DFT results

## Nb2VS4 (space group Pbcm)
r2SCAN+rVV10 results
cell volume per atom: 17 A^3/atom

## Mg3BN3 (space group P63/mmc), (11-20) surface
r²SCAN results
surface energy per unit area: 1.2 J/m2

## Au$_{5}$BO$_{4}$ (space group P2/c, No. 13), no spin
r²SCAN results
D$_{calc}$: 12.53 g/cm3
E$_{coh}$ per atom: 4.10 eV/atom
N(E$_{F}$): 0.25 per eV per atom

## Mo2SeS3 (space group P3m1)
r2SCAN+rVV10 results
bulk modulus: 56 GPa

## strontium nickel oxide (Sr$_{4}$Ni$_{2}$O$_{7}$) (space group Cmce, No. 64)
r2SCANh results
r²SCANh bandgap E$_{g}$: 1.51 eV
difference between the direct and fundamental band gaps (r2SCANh): 0.16 eV

## Ti-Mo compound Ti$_{3}$Mo (space group Fm-3m, No. 225), u: 4.5, double counting: fixed, bands: r2scan, kelvin: 600
r2SCAN+DMFT at 600 K with U = 4.5 eV and a fixed double counting results
magnetic-ion contribution to the states at the poorer edge of the DMFT gap (0 if there is no gap or a wide band sets it): 0.00 %

## tantalum telluride (Ta$_{3}$Te) (space group C2/m, No. 12)
r²SCAN results
bulk modulus: 41 GPa

## palladium lead arsenide (Pd$_{3}$Pb$_{2}$As) (space group Cmc2$_{1}$, No. 36)
r²SCAN results
net spin moment: 0.0 μ_B/atom

## potassium bismuth cadmium oxide (K$_{3}$BiCd$_{2}$O$_{6}$) (space group C2/m, No. 12)
r2SCAN+rVV10 results
bulk modulus: 89 GPa

## copper(II) oxysulfate (space group Fddd, No. 70)
r2SCAN+U results
cell volume per atom: 11 A^3/atom
measured: Cu2O(SO4) (C2/m): volume = 11.94 Å³/atom (diffraction)

## indium tungsten oxide (InW$_{3}$O$_{9}$) (space group P-3m1, No. 164)
r²SCAN results
calculated band gap: 0.0 eV

## bismuth cobalt gallium oxide (Bi$_{4}$Co$_{4}$Ga$_{4}$O$_{21}$) (space group P-3, No. 147), no spin
r2SCAN+U+rVV10 results
ΔE$_{f}$: -1.3 eV/atom

## CuAu-I InAlAs$_{2}$
r2SCAN+rVV10 results
G: 35 GPa
E: 91 GPa

## La-Sc-Ni compound La$_{2}$Sc$_{3}$Ni$_{5}$ (space group Pmm2, No. 25)
r²SCAN results
cell volume per atom: 18 A^3/atom

## Cs5Ge2TeS6 (space group P-1)
HSE06 results
calculated direct gap E$_{g}$^dir: 2.14 eV
calculated E$_{gap}$ with SO coupling: 1.99 eV

## wurtzite-derived Mg2SbN3 (space group Cmc21), (100) surface
r²SCAN results
surface energy per unit area: 1.4 J/m2

## strontium iron fluoride (SrFeF$_{5}$) (space group C2/c, No. 15)
r²SCAN results
G: 25 GPa
E: 68 GPa

## calcium titanium selenide (Ca$_{2}$TiSe$_{4}$) (space group Immm, No. 71)
r²SCAN results
ΔE$_{f}$: -1.7 eV/atom

## scandium zirconium oxide (Sc$_{2}$ZrO$_{5}$) (space group P-1, No. 2)
r²SCAN results
calculated band gap: 4.3 eV

## SrZrO3 (space group Pnma)
HSE06 results
calculated band gap: 5.3 eV

## Mg2Ga2PN5 (space group Cmc21)
r2SCAN+rVV10 results
D$_{calc}$: 4.33 g/cm3
decomposition energy ΔE$_{d}$ (compound minus competing phases): 65 meV/atom
E$_{coh}$ per atom: 4.65 eV/atom

## titanium tungsten oxide (TiWO$_{5}$) (space group P-1, No. 2)
r2SCAN+rVV10 results
calculated direct gap E$_{g}$^dir: 1.94 eV

## indium aluminum titanium oxide (InAl$_{2}$TiO$_{6}$) (space group Pnnm, No. 58)
r2SCAN+U results
ΔE$_{f}$: -2.9 eV/atom

## silver gold fluoride (AgAuF$_{2}$) (space group R-3m, No. 166)
r2SCAN+rVV10 results
ΔE$_{f}$: -0.9 eV/atom